Within PET-OMat-S (machine-learned potential), Sr<sub>2</sub>GaBiO<sub>6</sub> in Fm-3m, no. 225 is found to have a bulk modulus of 126 GPa.
Within PBEsol, Hf2NbTiO8 in P-42m (remark: doubtful: the cells may be in different spin or electronic states, so their differences needn't come from the stated change) is found to have a density of 8.281 g/cm³ and a mean distance to the nearest neighbour of 1.959 Å.
Within SevenNet-0 (machine-learned potential), Na<sub>2</sub>AgCuO<sub>4</sub> in Amm2, no. 38 (+1.5% isotropic strain within the (100) plane) is found to have a volume of 15.3 Å³ per atom.
zinc-blende aluminum antimonide was studied in LDA (remark: without LO-TO splitting), where its highest zone-center phonon equals 316 cm⁻¹. Experimentally, AlSb (F-43m) has a highest zone-centre phonon of 319 cm⁻¹ (infrared reststrahlen reflectivity).
Sr<sub>2</sub>RuNbO<sub>6</sub> in I4/m, no. 87 (+1.5% isotropic strain within the (001) plane) was studied in HSE06, where its calculated band gap equals 0.00 eV.
Within PBEsol, La<sub>2</sub>BiAlO<sub>6</sub> in P4/mmm, no. 123 is found to have a density of 7.276 g/cm³, a mean distance to the nearest neighbour of 2.114 Å, a lattice constant a of 4.157 Å, a lattice constant c of 8.053 Å and a mean distance from the Bi site to its 6 nearest neighbours of 2.139 Å.
Within revPBE+D3(BJ), LaCu<sub>2</sub>AlO<sub>4</sub> in C2/m, no. 12 (at 10 GPa) is found to have a volume of 12.8 Å³ per atom.
Within HSE06, NaTiSSe in Pmm2 (+1% biaxial strain in the (001) plane) is found to have a magnetic moment of 0.25 μB per atom.
A freestanding sheet of GaSe (gallium(II) selenide) (uniaxial strain ε<sub>xx</sub> = +1%, x ∥ shortest lattice vector) was studied in LDA, where its electron affinity equals 3.85 eV.
Within optB88-vdW, L12 NbIr<sub>3</sub> (at 7.5 GPa) is found to have an elastic constant C44 of 261.9 GPa, a Poisson's ratio (Hill average) of 0.246, a longitudinal speed of sound in a polycrystal of 5.826 km/s, a transverse speed of sound in a polycrystal of 3.381 km/s and an elastic Debye temperature of 454.7 K.
ReCl6 in R-3 (at 4 GPa) was studied in r2SCAN+rVV10, where its volume equals 20.7 Å³ per atom.
Within PBE0+D3(BJ)-ATM, InGa<sub>3</sub>Se<sub>3</sub>S in P3m1, no. 156 (uniaxial strain ε = +3% along [1-100]) is found to have a calculated band gap of 1.76 eV.
Within PBEsol, HgZn<sub>2</sub>S<sub>3</sub> in P3m1, no. 156 (-0.5% isotropic strain within the (0001) plane) is found to have an electron effective mass of 0.09 electron masses.
FeCoPtNi in Pmmm, no. 47 (under biaxial strain of +1.6% in the (010) plane, other dimensions fixed) was studied in revTPSS, where its density of states within about 0.2 eV of the Fermi level equals 0.560 states/eV per atom, its mean Fermi velocity equals 4.318 10⁵ m/s, its spin polarisation near the Fermi level equals -37.85 % and its largest spin moment on one atom equals 2.947 μB.
SnCd<sub>3</sub>Se<sub>2</sub>Te<sub>2</sub> in C2/m, no. 12 was studied in PBEsol, where its formation energy equals -0.37 eV per atom.
GaAlNAs in P3m1, no. 156 (using the GaAlNP cell parameters) was studied in LDA (remark: doubtful: differences from other cells or methods may come from unequal k-meshes, smearings or other settings; without LO-TO splitting), where its highest zone-center phonon equals 586 cm⁻¹.